In experiments on BaSiF6 (R-3m), the volume is 13.08 Å³/atom (diffraction). According to GGA-PBEsol, BaSiF6 (barium silicofluoride) (Fm-3m) has a cell volume per atom of 19.4 Å3/atom.
At the r²SCAN level, NiPtRu2Si4 (Amm2) shows a cell volume per atom of 13.0 Å3/atom.